First-principles data

ordered Mg0.5Zn0.5O (P3m1, No. 156) (+4.5% shear strain between [1-100] and [11-20]) was studied in DFT-PBE, where its frequency of the lowest Γ-point optical mode (negative values denote imaginary frequencies) equals 125.5 cm⁻¹. ordered Cd0.8Zn0.2Te (Imm2, No. 44) (-4.5% biaxial strain in the (001) plane) was studied in HSE06@PBE, where its calculated minimum direct energy gap equals 1.283 eV. In the lab, Cd0.8Zn0.2Te (alloy, F-43m) shows an optical gap of 1.57 eV (300 K, transmission cut-on energy, optical transmission). WC (Fm-3m, No. 225) was studied in DFT (LDA), where its atomic volume equals 10.0 A^3/atom. In the lab, WC (P-6m2) shows a volume of 10.38 Å³/atom (300 K, diffraction). Within GW (G0W0@PBE), NaCl-type RbBr (+1% biaxial strain in the (001) plane) is found to have a calculated band gap of 6.71 eV. In experiments on unstrained RbBr (rock salt, Fm-3m), the band gap is 7.2 eV (mostly low-temperature values). VYMg2O6 (Cc, No. 9) was studied in PET-OMat-S (machine-learned potential) (remark: without LO-TO splitting), where its highest phonon wavenumber at q = 0 (without LO–TO splitting) equals 803 cm⁻¹. NbGe2Sb (P3m1, No. 156) was studied in rSCAN, where its density of states N(E) averaged over approximately E_F ± 0.4 eV equals 0.473 states/eV per atom. AlTaTiC (P-3m1, No. 164) (+3% biaxial strain in the (0001) plane) was studied in DFT-PBEsol, where its a-axis length equals 3.150 angstrom, its unit-cell edge length c equals 13.51 angstrom, its crystallographic density D_x equals 7.662 g cm⁻³, its mean NN distance equals 2.334 angstrom, its distance from tantalum to the closest atom in its first coordination shell equals 2.184 angstrom and its maximum distance from Ta to its first-shell neighbors equals 2.184 angstrom. Within DFT-PBEsol, WTi3O8 (C2/m) (+2% biaxial strain in the (001) plane) (remark: doubtful: the run may have ended in a false, metastable or unconverged electronic or spin state) is found to have a spin polarisation in the vicinity of the Fermi level of 11.18 % and a largest local spin magnetic moment μ_spin of 0.134 μ_B. Within DFT-r2SCAN, ordered Ga0.5Al0.5P (Cm, No. 8) is found to have an a-axis length of 14.33 angstrom, a b of 3.852 angstrom, a unit-cell edge length c of 9.204 angstrom, a crystallographic density D_x of 3.233 g cm⁻³, a mean NN distance of 2.362 angstrom and a β (conventional cell) of 105.8 °. Within PET-OMAD-S (machine-learned potential), Na2TiO3 (C2/c) (-0.5% uniaxial strain along [001]) is found to have an atomic volume of 10.9 A^3/atom. Within DFT-PBEsol, In4Ga2P3Sb3 (Cm) (-0.8% biaxial strain in the (001) plane) is found to have an a-axis length of 13.97 angstrom, a b of 4.244 angstrom, a unit-cell edge length c of 12.23 angstrom, a crystallographic density D_x of 5.333 g cm⁻³, a mean NN distance of 2.523 angstrom and a distance from gallium to the closest atom in its first coordination shell of 2.380 angstrom. A 2D slab of PbSeO3 (-1.5% biaxial strain in its plane) was studied in r2SCAN+SOC, where its directional harmonic mean hole mass ⟨1/m_h*⟩⁻¹ equals 2.057 m_0, its energy difference ΔE with respect to the unstrained lattice equals 1.667 meV per atom and its mean normal membrane stress (tension positive) equals -0.458 N/m. Within DFT-PBE, TaAlPb2O6 (P4/mmm, No. 123) (+0.5% biaxial strain in the (001) plane) (remark: without LO-TO splitting) is found to have a highest phonon wavenumber at q = 0 (without LO–TO splitting) of 712 cm⁻¹. MoSiC2 (P3m1, No. 156) (+2.4% biaxial strain in the (10-10) plane) was studied in DFT (LDA), where its density of states N(E) averaged over approximately E_F ± 0.2 eV equals 0.407 states/eV per atom, its energy difference ΔE with respect to the unstrained lattice equals 16.89 meV per atom and its avg. in-plane stress (+ = tension) equals 10.62 GPa. ordered Cd0.5Zn0.5S (P3m1, No. 156) was studied in DFT-PBEsol, where its directional harmonic mean hole mass ⟨1/m_h*⟩⁻¹ equals 0.404 m_0. A sheet of GeS was studied in PBE+SOC (remark: doubtful: it relaxed to a cell whose proportions differ from the given one's by over 8%), where its CBM depth below vacuum equals 3.37 eV. Hg2La (P6/mmm, No. 191) (-2% biaxial strain in the (0001) plane) was studied in revPBE, where its density of states N(E) averaged over approximately E_F ± 0.2 eV equals 0.840 states/eV per atom and its average Fermi velocity equals 4.499 10⁵ m/s. ordered In0.25Ga0.75Se0.75S0.25 (P3m1, No. 156) was studied in PBE0@PBE, where its calculated minimum direct energy gap equals 2.064 eV. Within DFT-PBEsol, AuIrLi (Imma, No. 74) is found to have an atomic volume of 17.2 A^3/atom. Within MACE-MPA-0 (machine-learned potential), Al3Cu2Pt (P4/mmm, No. 123) (remark: without LO-TO splitting) is found to have a highest phonon wavenumber at q = 0 (without LO–TO splitting) of 330 cm⁻¹. Within DFT-PBEsol, Sn2HfSiO8 (P2/m, No. 10) is found to have a directional harmonic mean hole mass ⟨1/m_h*⟩⁻¹ of 1.776 m_0. Within LAK, Al4CoRhNb2 (R-3m, No. 166) (at 12 GPa) is found to have a net magnetic moment μ of 0.12 μB per atom. Nb2Ti3MoN6 (P4/mmm, No. 123) was studied in rev-vdW-DF2 (remark: doubtful: it includes the strain energy of another functional's geometry), where its ΔH_f equals -1.35 eV/atom. Ge2InGaTe5 (P3m1, No. 156) was studied in rVV10, where its calculated band gap equals 0.00 eV.